Simulation summary

DFT-PBE predicts that a sheet of HfSSe (P3m1) (2 layers) has a calculated band gap of 0.71 eV.

DFT-r2SCAN gives the (110) surface of IrNiCuAl3 (P4mm) (6.3 Å film) a calculated band gap of 0.00 eV.

HSE06@PBE gives a sheet of Ga₂SeS (No. 156) (1 ML) a calculated band gap of 3.13 eV.

PW91 gives the (100) surface of rutile SnO2 (P42/mnm) (11.9 Å film) a calculated band gap of 1.50 eV. In experiments on SnO2 (P42/mnm), the band gap is 3.5 eV (n-type electrode).

DFT-PBEsol gives CoAl3 (Pm-3m) a calculated band gap of 0.00 eV.

PBE0 gives Li₆SbAs (No. 38) a calculated band gap of 1.73 eV.

HSE06@PBE predicts that the (110) surface of cubic diamond (carbon) (H-passivated thin film, t = 8.8 Å) has a calculated band gap of 2.84 eV. As measured, bulk C (diamond, Fd-3m) has a band gap of 5.5 eV (300 K).

DFT (LDA) gives the (112̄0) surface of CoNiSi₂As₂ (No. 160) (slab thickness = 8.2 Å) a calculated band gap of 0.00 eV.

DFT-PBE predicts that V2FePd (P4/mmm) has a calculated band gap of 0.00 eV.

DFT-PBE predicts that a sheet of 3R-niobium diselenide (1 ML) has a calculated band gap of 0.00 eV. As measured, bulk NbSe2 (P63/mmc) has a band gap of 0 eV (a metal, no gap).

PBE+D3(BJ) predicts that BiNbCl8 (P2) has a calculated band gap of 1.73 eV.

rVV10 predicts that a sheet of CdI2-type iron(II) bromide (4 ML) has a calculated band gap of 0.00 eV.

DFT-PBEsol gives the (010) surface of Be₃ZnSTeSe₂ (No. 8) (slab thickness = 7.6 Å) a calculated band gap of 1.88 eV.

DFT-r2SCAN predicts that the (110) surface of SnSeS (No. 74) (slab thickness = 10.6 Å) has a calculated band gap of 0.85 eV. When SnSeS (alloy, P-3m1) is measured, the band gap is 1.59 eV (nanostructure, diffuse reflectance).

HSE06@PBE gives a sheet of PbSnSeS a calculated band gap of 1.65 eV.

DFT (LDA) predicts that a sheet of CdI2-type MgI2 (P-3m1) (1 layer) has a calculated band gap of 3.51 eV.

HSE06@PBE predicts that the (111) surface of beta-lead(II) fluoride (slab thickness = 13.8 Å) has a calculated band gap of 5.66 eV. Experimentally, bulk PbF2 (CaF2 type, Fm-3m) has a band gap of 5.0 eV (approximate).

r2SCAN+SOC predicts that the (110) surface of NaCl-type thorium monosulfide (slab thickness = 10.0 Å) has a calculated band gap of 0.00 eV. In experiments on bulk ThS (Fm-3m), the band gap is 0 eV (a metal, no gap).

HSE06@PBE gives the (110) surface of CsI (Fm-3m) (13.9 Å film) a calculated band gap of 4.29 eV. When bulk CsI (Pm-3m) is measured, the band gap is 6.2 eV.

RPBE predicts that a (0001) film of In₂O₃ (indium(III) oxide) (≈10 Å thick, In → Y substitution at the outermost In sites) has a calculated band gap of 1.80 eV.

MS2 predicts that AlAs (aluminum arsenide) has a calculated band gap of 1.80 eV. As measured, AlAs (F-43m) has a band gap of 2.16 eV (298 K).

DFT-PBE predicts that the (112̄0) surface of ZrSiC₂ (No. 160) (slab thickness = 6.6 Å) has a calculated band gap of 0.71 eV.

DFT (LDA) predicts that a sheet of Ge₃H has a calculated band gap of 0.47 eV.

HSE06@PBE gives yellow-phase cesium lead triiodide a calculated band gap of 3.13 eV.